DFT results

crystal  symmetry  system  method  result  measured
CaRh2P2  I4/mmm  compare: structure  RPBE  GGA-RPBE atomic volume 16.22 Å3/atom; formation energy computed using the RPBE functional -0.923 eV atom⁻¹  -
Fe2RuAl  F-43m  compare: mixture  RPBE  GGA-RPBE atomic volume 13.13 Å3/atom; formation energy computed using the RPBE functional -0.220 eV atom⁻¹; maximum atomic moment m_max at the RPBE level 2.69 μB  -
Lu6(BO3)4(CO3)2(C2O4)  P2_1/c  compare: mixture  RPBE  GGA-RPBE atomic volume 13.22 Å3/atom; formation energy computed using the RPBE functional -2.447 eV atom⁻¹  -
Na2Sn2O3  I2_13  compare: mixture  RPBE  GGA-RPBE atomic volume 18.52 Å3/atom; formation energy computed using the RPBE functional -1.278 eV atom⁻¹  -
Mg3AlN3  R3m  compare: mixture  RPBE  GGA-RPBE atomic volume 12.41 Å3/atom; formation energy computed using the RPBE functional -0.709 eV atom⁻¹  -
L21 LaAg2In  -  compare: mixture  RPBE  GGA-RPBE atomic volume 24.76 Å3/atom; formation energy computed using the RPBE functional -0.365 eV atom⁻¹  volume = 22.90 Å³/atom (diffraction)
K3NaB3N3  P3  compare: mixture  RPBE  GGA-RPBE atomic volume 37.84 Å3/atom; formation energy computed using the RPBE functional -0.652 eV atom⁻¹  -
MgZrGe  Pnma  compare: mixture  RPBE  GGA-RPBE atomic volume 19.64 Å3/atom; formation energy computed using the RPBE functional -0.474 eV atom⁻¹  -
ThNi2Si2  I4/mmm  compare: structure  RPBE  GGA-RPBE atomic volume 16.27 Å3/atom; formation energy computed using the RPBE functional -0.836 eV atom⁻¹  volume = 15.87 Å³/atom (diffraction)
NaMg2PdPt2  P4/mmm  compare: mixture  RPBE  GGA-RPBE atomic volume 17.51 Å3/atom; formation energy computed using the RPBE functional -0.560 eV atom⁻¹  -
PaSi3  Pm-3m  compare: mixture  RPBE  GGA-RPBE atomic volume 17.63 Å3/atom; formation energy computed using the RPBE functional -0.403 eV atom⁻¹  -
Be2SiS4  I-42m  compare: mixture  RPBE  GGA-RPBE atomic volume 17.88 Å3/atom; formation energy computed using the RPBE functional -0.774 eV atom⁻¹  -